First-principles data

ZnTe (zinc telluride) (No. 186), +1.5% uniaxial strain along [11-20], other dimensions held by HSE06@PBE → theoretical direct gap E_g,dir 2.150 eV; vs measured: unstrained ZnTe (F-43m): band gap = 2.3 eV (bulk)
zinc-blende boron phosphide by GGA-PBEsol → theoretical direct gap E_g,dir 3.373 eV; vs measured: BP (F-43m): smallest direct gap = 4.25 eV (film, photo- and electroreflectance)
xanthoconite silver thioarsenite, -2% uniaxial strain along [001] by HSE06@PBE → theoretical direct gap E_g,dir 2.783 eV; vs measured: unstrained Ag3AsS3 (R3c): smallest direct gap = 2.17 eV (optical absorption)
rock-salt sodium fluoride (No. 225) by HSE06+D3(BJ) → theoretical direct gap E_g,dir 8.259 eV; vs measured: band gap = 11.0 eV
Ba₂ZrTiO₆ (No. 123) by GW (G0W0 from PBE) → theoretical direct gap E_g,dir 3.328 eV
clinopyroxene MgGeO3 (C2/c), +3.6% uniaxial strain along [001] by r²SCAN → theoretical direct gap E_g,dir 3.327 eV; vs measured: unstrained MgGeO3 (Pbca): optical gap = 5.68 eV (polycrystal, 295 K, diffuse reflectance)
AlB5N6 (P-62m), -4.5% uniaxial strain along [1-100] by PBE+D3 → theoretical direct gap E_g,dir 3.793 eV
BaSrSb₄O₁₂ (No. 10), +2.25% uniaxial strain along [100] by HSE06@PBE → theoretical direct gap E_g,dir 4.559 eV
scheelite hafnium germanate, at 5 GPa by GGA-PBEsol → theoretical direct gap E_g,dir 4.442 eV
HfC (hafnium carbide) (No. 186) by HSE06@PBE → theoretical direct gap E_g,dir 1.305 eV
diamond-cubic germanium by r²SCAN → theoretical direct gap E_g,dir 0.355 eV
K₃AgCr₂O₈ (No. 164) by PBE+U → theoretical direct gap E_g,dir 2.580 eV
MoSSe (No. 8) by LDA → theoretical direct gap E_g,dir 1.116 eV
GaSe (gallium selenide), two-dimensional structure by PBE0@PBE → theoretical direct gap E_g,dir 3.592 eV
defect chalcopyrite cadmium gallium selenide (No. 82), +1.5% biaxial strain in the (110) plane by HSE06@PBE → theoretical direct gap E_g,dir 2.142 eV; vs measured: unstrained CdGa2Se4 (thiogallate, I-4): smallest direct gap = 2.32 eV (300 K, allowed transition, optical)
tetragonal zinc fluoride by GW (G0W0 from PBE) → theoretical direct gap E_g,dir 6.848 eV; vs measured: band gap = 7.0 eV
GeBiSbS₄, two-dimensional structure, +2% biaxial strain in its plane by r2SCAN+rVV10 → theoretical direct gap E_g,dir 1.125 eV
wurtzite zinc oxide by GW (G0W0 from PBE) → theoretical direct gap E_g,dir 1.930 eV; vs measured: band gap = 3.28 eV (powder, 300 K, photoluminescence)
CuF₂ (copper(II) fluoride) (No. 61), -0.5% uniaxial strain along [100] by LDA+U → theoretical direct gap E_g,dir 2.714 eV
WMoO6 (P4mm), at 3 GPa by GGA-PBE → theoretical direct gap E_g,dir 0.172 eV
K₄HgP₂ (No. 166) by HSE06@PBE → theoretical direct gap E_g,dir 1.597 eV
WMo₃Se₂Te₆ (No. 8), -0.5% uniaxial strain along [010] by rev-vdW-DF2 → theoretical direct gap E_g,dir 0.923 eV
MoWTe₄ (No. 164) by rev-vdW-DF2 → theoretical direct gap E_g,dir 0.887 eV
HfZr₃O₈ (No. 47) by HSE06@PBE → theoretical direct gap E_g,dir 5.453 eV